Calculated properties

Task: estimate the optB88-vdW result for ordered BaTe0.75S0.25 (Pm-3m).
Answer: cell volume per atom 41 Å3/atom

Q: What does r2SCAN+D3(BJ) give for C17H22B10 (P-1) (at 1.5 GPa)?
A: The cell volume per atom is 8 Å3/atom.
In the lab, C17H22B10 (P-1) at ambient pressure shows a volume of 9.63 Å³/atom (293 K, diffraction).

Q: What does r2SCAN give for Y2PdPtGa4Al8 (I4/mmm)?
A: The cell volume per atom is 18 Å3/atom.

Task: estimate the r2SCAN result for MnNiGa4 (P4/mmm).
Answer: cell volume per atom 15 Å3/atom

Q: What does PET-MAD-S 1.6 (machine-learned potential) give for Ta4Mo3 (I4/mmm) (-1% uniaxial strain along [100])?
A: The cell volume per atom is 17 Å3/atom.

Q: What does r2SCAN give for BiAlCl6 (R-3)?
A: The cell volume per atom is 25 Å3/atom.
Experiment gives BiAlCl6 (P21/c) a volume of 29.79 Å³/atom (diffraction).

Task: estimate the r2SCAN result for Mn3Co4Ga (Cmmm).
Answer: cell volume per atom 12 Å3/atom

Task: estimate the PBEsol result for RhNi3Cu3Al (R3m).
Answer: cell volume per atom 12 Å3/atom